DFT results

According to DFT-LDA, Pd3Ir2NiSi3 in Pm has an electronic DOS in a window of about ±0.2 eV centered on the Fermi energy of 0.503 states/eV per atom.
At the GGA-PBEsol level, dyscrasite (Ag3Sb) in Pmm2, No. 25 (uniaxial strain ε = +0.8% along [100]) shows an electronic DOS in a window of about ±0.2 eV centered on the Fermi energy of 0.275 states/eV per atom, a Fermi velocity averaged over the Fermi surface of 9.261 10⁵ m/s, an E(ε) − E(0) of 0.278 meV/atom and a tension-positive uniaxial stress of 0.514 GPa.
At the GGA-PBE level, WNbS2Se2 in P3m1, No. 156 (remark: doubtful: it includes the strain energy of another functional's geometry) shows a formation energy per atom of -0.8 eV atom⁻¹.
According to HSE06@PBE, MgCdZnO3 in P3m1 has a computed energy band gap of 2.7 eV.
At the r2SCAN meta-GGA level, B20 RuSi shows a minimum optical phonon frequency ω_min at the Γ point (imaginary modes negative) of 164.8 1/cm.
At the DFT-LDA level, GeBi3SbS7 in P3m1, No. 156 (under biaxial strain of -3% in the (0001) plane, other dimensions fixed) shows an E(ε) − E(0) of 20.74 meV/atom and an avg. in-plane stress (+ = tension) of -5.082 GPa.
At the AM05 level, matlockite (PbFCl) shows an atomic volume of 20 Å³/atom. Experiment gives PbFCl (P4/nmm) a volume of 20.32 Å³/atom (diffraction).
At the r2SCAN meta-GGA level, LaIn3 in Pm-3m (remark: doubtful) shows an electronic DOS in a window of about ±0.2 eV centered on the Fermi energy of 0.548 states/eV per atom and a Fermi velocity averaged over the Fermi surface of 4.800 10⁵ m/s.
At the PET-OMat-S (machine-learned potential) level, Ga2B3N3P2 in Cm, No. 8 shows a formation energy per atom of -0.3 eV atom⁻¹.
At the GGA-PBEsol level, AuNaBr2 in R-3m, No. 166 shows a computed energy band gap of 0.7 eV.
According to GGA-PBEsol, ordered Si1.5Ge0.5C in I-4m2, No. 119 (-3% (001) biaxial strain) has a strain perpendicular to the (001) plane of 2.566 %.
At the PBE+D3(BJ) level, PAsO4 in Pnma (-0.8% biaxial strain in the (001) plane) (remark: without LO-TO splitting) shows a maximum zone-center phonon frequency (no LO-TO splitting) of 1213 1/cm.
According to GGA-PBE, La4HfTi3O14 in R-3m (-2.4% biaxial strain in the (0001) plane) (remark: doubtful) has an electron effective mass of 1.23 m_0.
According to DFT-LDA, La2FeAlO6 in P4/mmm has an electronic DOS in a window of about ±0.2 eV centered on the Fermi energy of 0.263 states/eV per atom and a spin polarization near the Fermi level of -56.76 %.
At the GGA-PBEsol level, CdHgZnS3 in P3m1 shows an elastic constant C13 of 46.87 GPa, an elastic constant C33 of 112.5 GPa, an elastic constant C44 of 17.64 GPa, a ν_VRH of 0.361, a longitudinal wave speed cL in a polycrystal of 4.005 km s⁻¹ and a speed of sound (shear waves, polycrystal) of 1.869 km s⁻¹.
According to DFT-LDA, ordered PbSnTe0.5S0.5Se in P4/mmm, No. 123 (+1.5% (100) biaxial strain) has an E(ε) − E(0) of 3.929 meV/atom and an avg. in-plane stress (+ = tension) of 1.482 GPa.
At the r2SCAN meta-GGA level, Mg4SeTe3 in Pm shows an atomic volume of 32 Å³/atom.
At the DFT-LDA level, a free-standing 2D crystal of ordered HfS1.25Se0.75 shows an ionization potential of 6.0 eV.
According to r2SCAN meta-GGA, Si4C in Cm, No. 8 (under biaxial strain of +1% in the (0001) plane, other dimensions fixed) has a mean nearest-neighbour (NN) spacing of 2.103 Å, a minimum first-shell distance around C of 1.886 Å and a maximum distance from C to its first-shell neighbors of 2.138 Å.
According to optB86b-vdW, a free-standing 2D crystal of BiSbSe3 has an ionization potential of 5.9 eV.
According to GGA-PBEsol, pyrochlore Hg2Os2O7 (remark: doubtful: it includes the strain energy of another functional's geometry) has a formation energy per atom of -0.8 eV atom⁻¹.
According to HSE06 hybrid DFT, CsRbPdHgI6 in I-4m2 has a computed energy band gap of 1.9 eV.
At the HSE06@PBE level, ordered GeS0.25Se0.75 in Pm, No. 6 (-1% (001) biaxial strain) shows a computed direct gap Eg,dir of 1.418 eV.
According to r2SCAN meta-GGA, Cr2MnO4 in F-43m, No. 216 (+2% (001) biaxial strain) has a computed energy band gap of 1.8 eV. Measurements on unstrained Cr2MnO4 (Fd-3m) find a band gap of 2.5 eV (single crystal, 10 K, optical conductivity onset from reflectivity).
According to PET-OMat-S (machine-learned potential), TaSiC2 in P3m1 (P3m1 order with 38% unlike pairs) has a Hill shear modulus of 82.79 GPa, a Young's modulus E in the Hill approximation of 217.0 GPa, a highest Gamma-point phonon wavenumber of the calculated cell of 777.2 1/cm, an energy relative to the P63mc ordering of -40.23 meV/atom, a ν_VRH of 0.311 and a longitudinal wave speed cL in a polycrystal of 6.211 km s⁻¹.
At the HSE06 hybrid DFT level, SnSi11 in P-4m2, No. 115 (+3% (001) biaxial strain) shows a computed energy band gap of 0.5 eV.
According to revPBE, ScGa3O6 in R32, No. 155 (remark: doubtful: it includes the strain energy of another functional's geometry) has a formation energy per atom of -2.0 eV atom⁻¹.
At the r2SCAN meta-GGA level, Ta2HfCN2 in P3m1, No. 156 shows an electronic DOS in a window of about ±0.2 eV centered on the Fermi energy of 0.363 states/eV per atom.
At the GGA-PBEsol level, MoO3 in Pm-3m, No. 221 shows a minimum optical phonon frequency ω_min at the Γ point (imaginary modes negative) of -350.1 1/cm.
According to RPBE, ordered CuIn0.5Ga0.5O2 in P-3m1, No. 164 (remark: doubtful: the gap is so narrow that the bands may be inverted) has an electron effective mass of 0.42 m_0.
At the MACE-MPA-0+D3(BJ) (machine-learned potential) level, ordered Zr0.5Hf0.5O2 in P21/c, No. 14 (uniaxial strain ε = -1.5% along [001]) (remark: without LO-TO splitting) shows a maximum zone-center phonon frequency (no LO-TO splitting) of 758 1/cm.
At the vdW-DF-cx level, CoNiSi4 in R-3m (+2% biaxial strain in the (0001) plane) shows an electronic DOS in a window of about ±0.2 eV centered on the Fermi energy of 0.213 states/eV per atom, an E(ε) − E(0) of 10.50 meV/atom and an avg. in-plane stress (+ = tension) of 6.111 GPa.